compound	space group	system	method	remark	result	observed
ordered HgS0.5Se0.5	P-4m2	-	optPBE-vdW	-	theoretical electronic band gap 0.00 eV	-
Mo1 Nb1 Rh1 Ta1	P4mm	-	HSEsol	-	theoretical electronic band gap 0.00 eV	-
Cd2 Pb1 S1 Se2	P3m1	-	MACE-MPA-0 (machine-learned potential)	-	wavenumber of the lowest-lying optical phonon at the Brillouin zone centre (negative if imaginary) 27.56 cm-1	-
ordered MnS0.8Se0.2	Cm	-	PBEsol+DMFT	not the ground state	maximum long-time d-shell magnetic moment in the paramagnetic phase 4.798 Bohr magnetons; maximum short-time (τ = 0) d-shell moment 4.819 Bohr magnetons	-
Ga1 S1	R-3m	uniaxially strained by -3% along [11-20]	revPBE0	-	theoretical electronic band gap 3.14 eV	Ga1 S1 (3-layer polytype, R-3m): band gap = 2.55 eV (film, room-temperature photoluminescence)
ordered CaS0.25Se0.75	Cmmm	-3.6% biaxial strain parallel to (001)	WC	-	theoretical electronic band gap 1.71 eV	-
Ba1 Cs1 F6 Fr1 Sr1	F-43m	-	AM05	doubtful: it includes the strain energy of another functional's geometry	excess enthalpy over a mechanical mixture of Fm-3m Fr2BaSrF6 and Fm-3m Cs2BaSrF6 0.046 meV atom⁻¹	-
P2 Sn1	Pa-3	-	HLE17	-	density of states within about 0.4 eV of the Fermi energy 0.237 states/eV per atom	-
Cr3Si-type Nb3Si	-	uniaxially strained by -0.5% along [110]	PET-MAD-S 1.6 (machine-learned potential)	-	average volume per atom 16.6 Å3/atom	unstrained Nb3Si (Pm-3m): volume = 18.79 Å³/atom (diffraction)
LaMo2Si2C	P4/mmm	+1.6% uniaxial strain along [110]	PET-OMAD-S (machine-learned potential)	-	elastic strain energy 2.355 meV atom⁻¹; applied uniaxial stress (σ > 0 for tension) 3.056 GPa	-
1T-TiSe2	-	uniaxially strained by +2.4% along [1-100]	r2SCAN+D3(BJ)	-	lattice constant a 3.594 Å; cell length c 5.994 Å; density ρ 5.170 g/cc; average nearest-neighbour interatomic distance 2.546 Å; d_min(Ti–first shell) 2.546 Å; largest Ti–ligand distance in the first coordination shell 2.567 Å	unstrained TiSe2 (1T, normal (high-temperature) phase, P-3m1): a = 3.527, c = 5.994 Å; unstrained TiSe2 (hexagonal, P-3m1): density = 5.26 g/cm³
Al3 As1 P2	P3m1	-	r²SCAN	-	theoretical lowest direct bandgap 2.894 eV	-
Ba2HfS4	I4/mmm	-0.75% biaxial strain in the (001) plane	GLLB-SC	-	theoretical electronic band gap 2.05 eV	-
Ca1 Cd1 Ga1 Sr1	F-43m	-	r²SCAN	-	electron-phonon mass enhancement parameter λ 0.684; average distance an electron travels between collisions at 300 K 5.409 nm	-
Mg1 Na2 Se4 Sn1	I-4	under 1 GPa	HSE06	-	lattice constant a 6.804 Å; cell length c 9.832 Å; density ρ 3.683 g/cc; average nearest-neighbour interatomic distance 2.616 Å	-
S2 Sb2 Se1	R-3m	under 2 GPa	r2SCANh	-	theoretical lowest direct bandgap 0.874 eV	S2 Sb2 Se1 (alloy, Pnma): band gap = 1.42 eV (film, optical transmission)
CaSr3S4	P4/mmm	-1.5% biaxial strain in the (100) plane	GGA-PBEsol	-	wavenumber of the lowest-lying optical phonon at the Brillouin zone centre (negative if imaginary) 60.55 cm-1; average electronic part of the relative permittivity 4.990; n_avg (long-wavelength limit, mean over directions) 2.234	-
In2 Mg1	I4/mcm	-	r²SCAN	-	formation enthalpy -0.03 eV per atom	-
AuCd4	I4/mmm	-	MACE-MPA-0 (machine-learned potential)	-	formation enthalpy -0.07 eV per atom	-
S2 Te1	C2	+2.4% biaxial strain parallel to (100)	r2SCAN+D3(BJ)	doubtful: two programs disagree under rev-vdW-DF2	lattice constant a 7.627 Å; length of lattice vector b 4.285 Å	-
Hf1 N3 Ru1 Ti1	I4mm	cell parameters taken from HfTiNbN3	r²SCAN	-	out-of-plane (c-axis) ρλ product 65.01 10⁻¹⁶ Ω m²	-
Ca2 Ga1 O6 Pt1	R-3	under 12 GPa	HSE06	-	density of states within about 0.2 eV of the Fermi energy 0.265 states/eV per atom	-
Ti2CuAg3	P-6m2	+0.75% biaxial strain in the (11-20) plane	TM	-	density of states within about 0.2 eV of the Fermi energy 0.762 states/eV per atom; elastic strain energy 1.027 meV atom⁻¹; mean in-plane normal stress in the tension-positive convention 1.750 GPa	-
La2 O2 Se1	I4/mmm	+1% biaxial strain parallel to (001)	GGA-PBEsol	-	elastic strain energy 2.075 meV atom⁻¹; mean in-plane normal stress in the tension-positive convention 1.764 GPa	-
TiMoNiAl	F-43m	-	HSE06	-	wavenumber of the lowest-lying optical phonon at the Brillouin zone centre (negative if imaginary) 190.9 cm-1	-
Cd1 Hg2 Se5 Zn2	I-4m2	+2% biaxial strain parallel to (001)	CAM-B3LYP	-	average volume per atom 27.2 Å3/atom	-
Ge1 Si2 Ta2 V1	Cmmm	-	HSE06	-	density of states within about 0.2 eV of the Fermi energy 0.391 states/eV per atom	-
Ag1 Br6 Ca2 Li1	R3	-	HSE06	-	average volume per atom 29.3 Å3/atom	-
Al1 B1 Ga3 P5	R3m	-	GGA-PBEsol	-	bulk elastic modulus 93 GPa	-
Nb1 O1	Pm-3m	+1% biaxial strain parallel to (110)	GGA-PBEsol	-	density of states within about 0.2 eV of the Fermi energy 0.384 states/eV per atom; elastic strain energy 3.729 meV atom⁻¹; mean in-plane normal stress in the tension-positive convention 4.812 GPa	-
Mo2Ru3	I4/mmm	on the lattice of V2Ru3	r²SCAN	-	density of states within about 0.2 eV of the Fermi energy 1.075 states/eV per atom; intraband plasma frequency ωp (isotropic average) 4.579 eV; basal-plane Drude plasma energy ħω_p 5.096 eV; ħω_p,c 3.312 eV; ρ0λ averaged over transport directions 8.404 10⁻¹⁶ Ω m²; (ρλ)_ab 6.865 10⁻¹⁶ Ω m²	-
N3 Nb2 Ti1	P63/mmc	-	SCAN	-	theoretical electronic band gap 0.00 eV	-